First-principles data

In experiments on Mg2SiO4 (spinel, Fd-3m) at ambient pressure, the highest zone-centre phonon is 837 cm⁻¹ (powder, micro-Raman). At the DFT (r2SCAN) level, dimagnesium silicate (Mg₂SiO₄) (Cmc2₁, #36) (at 10 GPa) (remark: without LO-TO splitting) shows a top zone-centre optical mode of 940 cm⁻¹.

According to DFT-PBEsol, K₂AgF₃ (Immm, #71) (remark: without LO-TO splitting) has a top zone-centre optical mode of 243 cm⁻¹.

According to BEEF-vdW, ScSBr (C2/m, #12) (remark: without LO-TO splitting) has a top zone-centre optical mode of 325 cm⁻¹.

According to HSE12s, PdCoIn₂ (Fm-3m, #225) (remark: without LO-TO splitting) has a top zone-centre optical mode of 157 cm⁻¹.

According to HSE06+D3, ZrS₂Br₂ (C2/m, #12) (remark: without LO-TO splitting) has a top zone-centre optical mode of 576 cm⁻¹.

According to r2SCAN+rVV10, MgSnS2 (P63mc) (remark: without LO-TO splitting) has a top zone-centre optical mode of 378 cm⁻¹.

According to DFT-PBEsol, TaIr₃ (P6₃/mmc, #194) (remark: without LO-TO splitting) has a top zone-centre optical mode of 213 cm⁻¹.

At the DFT (r2SCAN) level, Y2SbO2 (I4/mmm) (remark: without LO-TO splitting) shows a top zone-centre optical mode of 546 cm⁻¹.

According to DFT (r2SCAN), K2CaCl4 (C2/m) (+2% biaxial strain in the (010) plane) (remark: without LO-TO splitting) has a top zone-centre optical mode of 237 cm⁻¹.

According to PBE0, Cs₂Rb₂OAt₂ (I4/mmm, #139) (remark: without LO-TO splitting) has a top zone-centre optical mode of 248 cm⁻¹.

According to hybrid DFT (HSE06), Ca₃SeC₃ (P-6m2, #187) (uniaxially strained by -2.25% along [0001], zero transverse strain) (remark: without LO-TO splitting) has a top zone-centre optical mode of 1776 cm⁻¹.

According to DFT (r2SCAN), Ba2BiSbO6 (R-3) (on the lattice of Sr2BiSbO6) (remark: without LO-TO splitting) has a top zone-centre optical mode of 740 cm⁻¹.

At the r2SCAN+rVV10 level, ordered MoS₀.₂₅Te₁.₇₅ (P3m1, #156) (uniaxial strain ε = -1% along [0001]) (remark: without LO-TO splitting) shows a top zone-centre optical mode of 375 cm⁻¹.

According to HISS, ordered K₀.₅Li₀.₅CuBr₂ (I222, #23) (remark: without LO-TO splitting) has a top zone-centre optical mode of 309 cm⁻¹.

At the DFT (r2SCAN) level, Ga₆AlP₃Sb₄ (R3m, #160) (remark: without LO-TO splitting) shows a top zone-centre optical mode of 359 cm⁻¹.

At the MACE-MPA-0 (machine-learned potential) level, Cu₃AsS₂Se₂ (C2, #5) (remark: without LO-TO splitting) shows a top zone-centre optical mode of 270 cm⁻¹.